DFT results

Crystal	Symmetry	Case	experimental value	Method	Remark	Result
zinc metagermanate ilmenite	-	+1.2% biaxial strain in the (0001) plane	-	HSE06+BSE	-	n(589 nm) with excitonic effects 2.013
CaScSe2	P4/mmm	-	-	r²SCAN	-	atomic volume 23 Å^3/atom
Ag3PoF	Pm-3m	-	-	HLE17	-	density of states within about 0.4 eV of the Fermi energy 0.105 states/eV per atom
KTlS	P3m1	-	-	N12	-	static relative permittivity 10
Rb4TeSeS4	Cm	on the lattice of Cs4TeSeS4	-	HSE	without LO-TO splitting	highest phonon wavenumber at q = 0 (without LO–TO splitting) 387 cm⁻¹
ordered W0.5Mo0.5O3	R3m	-	-	MS2	doubtful	direction-averaged hole mass m_h (harmonic mean) 1.700 m₀
zinc germanium arsenide (ZnGeAs2)	Pna21	-	ZnGeAs2 (I-42d): formation enthalpy -73.2 kJ/mol	SG4	-	formation enthalpy -0.1 eV/atom
Cd3Hg2S4Te	Imm2	+3% biaxial strain in the (100) plane	-	DFT-LDA	-	lowest Γ-point phonon frequency excluding acoustic modes (imaginary reported as negative) 20.54 cm⁻¹
HfV2C2N	P3m1	-	-	GGA-PBEsol	-	elastic tensor component C33 516.0 GPa; elastic tensor component C44 203.8 GPa; polarization-averaged intraband plasma energy 3.452 eV; ab-plane unscreened plasma frequency 3.969 eV; Drude plasma frequency for light polarized along c 2.061 eV; directionally averaged resistivity–mean free path product 15.22 10⁻¹⁶ Ω m²
In4Al2As3Sb3	P3m1	-	-	r²SCAN	-	formation enthalpy -0.3 eV/atom
CsNaCdO2	C2/m	-	-	GGA-PBEsol	-	lowest Γ-point phonon frequency excluding acoustic modes (imaginary reported as negative) 32.20 cm⁻¹
wurtzite silicon carbide	-	-	SiC (4-layer polytype, P63mc): hole mobility 120 cm²/(V s) (300 K, handbook's upper value for pure samples); SiC (4H, P63mc): electron mobility 1000 cm²/(V s) (in the basal plane), electron mobility 0.1 m²/(V s) (along c); SiC (α): electron mobility 400 cm²/(V s) (300 K, pure material)	PBEsol on HSE06 bands + SOC	-	isotropic average of the electron mobility at T = 300 K 1711 cm² V⁻¹ s⁻¹; electron mobility in the ab plane at 300 K 1399 cm² V⁻¹ s⁻¹; c-axis electron mobility μ_n (300 K) 2334 cm² V⁻¹ s⁻¹; electron mobility along the stress direction at 300 K 1399 cm² V⁻¹ s⁻¹; mean electron mobility transverse to the applied stress at 300 K 1867 cm² V⁻¹ s⁻¹; direction-averaged hole drift mobility at 300 K 141.4 cm² V⁻¹ s⁻¹